At the r²SCAN level, Nb13Au3 (space group Amm2, no. 38) shows a volume per atom of 17.9 Å3/atom.

According to r²SCAN, Sr3Cu4Zn7 (space group C2/m, no. 12) has a volume per atom of 19.7 Å3/atom.

At the r²SCAN+rVV10 level, NbO(N2H6)F5·H2O (space group Pnma, no. 62) shows a volume per atom of 8.4 Å3/atom.

At the r²SCAN level, ErFe2Si2 (space group I4/mmm, no. 139) shows a volume per atom of 15.3 Å3/atom.

At the r²SCAN level, BaNi2Si2 (space group Cmcm, no. 63) shows a volume per atom of 19.7 Å3/atom. Experiment gives it a volume of 19.70 Å³/atom (diffraction).

According to r²SCAN+rVV10, Li2PaI8 (space group C2/m, no. 12) has a volume per atom of 41.8 Å3/atom.

At the r²SCAN+U level, MnIrO4 (space group P21/c, no. 14) shows a volume per atom of 10.0 Å3/atom.

At the r²SCAN level, Pd2AuBi (space group P4/mmm, no. 123) shows a volume per atom of 18.4 Å3/atom.

At the r²SCAN+rVV10 level, K2TlSnBr6 (space group P21/c, no. 14) shows a volume per atom of 34.3 Å3/atom.

According to r²SCAN+rVV10, AsPSe3 (space group Ima2, no. 46) has a volume per atom of 38.6 Å3/atom.

According to r²SCAN+U, FeV2O4 (space group I41/a) has a volume per atom of 10.9 Å3/atom. When FeV2O4 (Fd-3m) is measured, the volume is 10.79 Å³/atom (diffraction).

At the r²SCAN level, Zr2MnIr3Si4 (space group P-4m2) shows a volume per atom of 15.6 Å3/atom.

According to r²SCAN, Hf4AlC2P (space group P-6m2, no. 187) has a volume per atom of 15.9 Å3/atom.

At the r²SCAN level, Y2Pd2Cu (space group Immm, no. 71) shows a volume per atom of 20.1 Å3/atom.

At the r²SCAN+rVV10 level, BaY2O2 (space group I4/mmm, no. 139) shows a volume per atom of 28.8 Å3/atom.

At the r²SCAN+U level, Zn2Cr5(PO4)6 (space group P-1, no. 2) shows a volume per atom of 10.9 Å3/atom.